When hexagonal Ta2Nb2VMoN6 (P-6) (under uniaxial strain of +2% in the [0001] direction) is calculated with PET-OMAD-S (machine-learned potential), the V/N is 11 Å3/atom.
We ran PET-OMAD-S+D3(BJ) (machine-learned potential) on rhombohedral In5Sb4Bi (R3m) and found that its ΔE_f is 0.0 eV atom⁻¹.
When monoclinic Na5LiF6 (C2/m) (under uniaxial strain of -1% in the [100] direction) is calculated with HSE06@PBE, the calculated E_g is 8.5 eV.
We ran DFT (LDA) on wurtzite lithium fluoride and found that its V/N is 10 Å3/atom. When LiF (Fm-3m) is measured, the volume is 8.17 Å³/atom (diffraction).
When cubic AlB3N4 (P-43m) (under uniaxial strain of +3% in the [111] direction) is calculated with SevenNet-0 (machine-learned potential), the V/N is 7 Å3/atom.
When monoclinic NaMnGe2O6 (C2/c) is calculated with PBE+U, the magnetic moment is 0.4 Bohr magnetons per atom.
We ran EAM (force field) on hexagonal Fe7Ni (P-6m2) (under uniaxial strain of -2% in the [0001] direction) and found that its E(ε) − E(0) is 1.313 meV/atom and its tension-positive uniaxial stress is -1.908 GPa.
We ran WC on spinel magnesium thioaluminate and found that its hole conductivity effective mass (directional harmonic mean) is 0.805 mₑ.
When a sheet of In2SeS is calculated with PBEsol+SOC (remark: doubtful), the electron affinity (EA) is 4.4 eV.
When cubic sodium hexafluorogallate (Na3GaF6) (Fm-3m) is calculated with WC (remark: doubtful), the hole conductivity effective mass (directional harmonic mean) is 3.284 mₑ.
We ran DFT (PBE) on hexagonal Cd2AsF (P-6m2) and found that its mass density is 5.579 g/cm3, its average nearest-neighbor distance is 2.632 Å, its a is 4.562 Å, its c-axis length is 5.265 Å and its mean distance between the fluorine site and the 4 closest atoms is 2.633 Å.
When Li2NaBi (Fm-3m) is calculated with PET-OMAD-S+D3(BJ) (machine-learned potential), the lowest ω_opt(Γ) (< 0 if imaginary) is 145.8 1/cm.
When monoclinic SnWO5 (Pm) (under 10 GPa) is calculated with PET-OMat-S (machine-learned potential), the V/N is 13 Å3/atom.
We ran PBE+D3 on CuAu-ordered Ga0.5Al0.5As and found that its average electron effective mass is 0.07 mₑ.
When trigonal ordered Mg0.5Zn0.5O (P3m1) (+1.6% isotropic strain within the (0001) plane) is calculated with HSE06@PBE, the calculated minimum direct band gap is 3.432 eV. Experiment gives Mg0.5Zn0.5O (alloy, P63mc) a band gap of 4.5 eV (film).
We ran DFT (PBEsol) on zinc-blende tin carbide (F-43m) and found that its elastic stiffness constant C44 is 119.0 GPa, its Voigt-Reuss-Hill Poisson ratio ν_VRH is 0.231, its H_V (empirical estimate) is 13.32 GPa, its v_L (polycrystal) is 6.087 km s⁻¹, its polycrystalline transverse sound velocity is 3.599 km s⁻¹ and its θ_D from the mean sound velocity is 471.7 K.
We ran DFT (r2SCAN) on tetragonal AlBP2 (P-4m2) and found that its V/N is 16 Å3/atom.
When monoclinic KScGa8 (C2/m) is calculated with optB88-vdW (remark: doubtful: it includes the strain energy of another functional's geometry), the ΔE_f is -0.2 eV atom⁻¹.
We ran DFT (PBE) on trigonal LaLuAl2O6 (P-3m1) and found that its calculated minimum direct band gap is 3.701 eV.
When cubic LiCaIn2 (F-43m) is calculated with MACE-MPA-0 (machine-learned potential), the V/N is 24 Å3/atom.
We ran PET-OMAD-S (machine-learned potential) on Ag2CoAl (P4/mmm) and found that its lowest ω_opt(Γ) (< 0 if imaginary) is 99.04 1/cm.
We ran DFT (r2SCAN) on monoclinic RbAlVO4 (Cm) and found that its maximum local spin moment is 0.890 μB.
We ran DFT (r2SCAN) on tetragonal ordered Hf0.8Zr0.2N (I4/m) and found that its V/N is 12 Å3/atom.
When trigonal zinc fluoride (ZnF2) (P3121) is calculated with PET-OMat-S (machine-learned potential), the V/N is 18 Å3/atom. In the lab, ZnF2 (P42/mnm) shows a volume of 11.56 Å³/atom (diffraction).
We ran r²SCAN+rVV10 on monoclinic ZrSnSe4 (P2/m) and found that its density of states N(E) averaged over approximately E_F ± 0.2 eV is 0.169 states/eV per atom.
When tetragonal LaRhGe3 (I4mm) is calculated with PET-OMat-S (machine-learned potential), the V/N is 20 Å3/atom.
We ran DFT (PBE) on LaFeS3 (Pm-3m) (remark: doubtful: it includes the strain energy of another functional's geometry) and found that its ΔE_f is -1.1 eV atom⁻¹.
We ran DFT (r2SCAN) on IrPtNi2Si4 (Pm) (-0.5% uniaxial strain along [001]) and found that its V/N is 13 Å3/atom.
We ran LAK on monoclinic TaNb2C3 (Cm) and found that its calculated E_g is 0.0 eV.
When an atomically thin sheet of WHfTe4 is calculated with DFT (r2SCAN) (remark: doubtful: it includes the strain energy of another functional's geometry), the ΔE_f is -0.4 eV atom⁻¹.
We ran RPBE on monoclinic HfGeSi (P2) (under 8 GPa) (remark: doubtful) and found that its density of states N(E) averaged over approximately E_F ± 0.4 eV is 0.297 states/eV per atom.
When trigonal ordered Si0.5Ge0.5 (P3m1) (+1.5% biaxial strain parallel to (0001), zero out-of-plane strain) is calculated with GW (G₀W₀@PBEsol), the calculated minimum direct band gap is 1.171 eV.